NaCrSe2 (R-3m): theory against experiment

### Lattice constant c
| source | value | notes |
|---|---|---|
| GGA-PBE | 20.48 Å | calculated |
| r²SCAN | 20.25 Å | calculated |
| GGA-PBEsol | 20.23 Å | calculated |
| measured | 20.396 Å | 300 K, diffraction |

### Lattice constant a
| source | value | notes |
|---|---|---|
| GGA-PBEsol | 3.717 Å | calculated |
| GGA-PBE | 3.777 Å | calculated |
| r²SCAN | 3.759 Å | calculated |
| measured | 3.71 Å | F5_1 type |

### Net moment
| source | value | notes |
|---|---|---|
| GGA-PBE | 0.75 μB/atom | calculated |
| PBE+U | 0.75 μB/atom | calculated |
| HSEsol | 0.75 μB/atom | calculated |
| LDA | 0.75 μB/atom | calculated |
| WC | 0.75 μB/atom | calculated |
| r2SCAN+rVV10 | 0.75 μB/atom | calculated |
| revPBE | 0.75 μB/atom | calculated |
| mBJ | 0.75 μB/atom | calculated |
| GGA-PBEsol | 0.75 μB/atom | calculated |
| HSE | 0.75 μB/atom | calculated |
| PBEsol0 | 0.75 μB/atom | calculated |
| r²SCAN | 0.75 μB/atom | calculated |
| PW91 | 0.75 μB/atom | calculated |
| SCAN | 0.75 μB/atom | calculated |
| measured | 0.75 μB | saturation moment per atom, single crystal, in a saturating field, 2 K, SQUID magnetometry |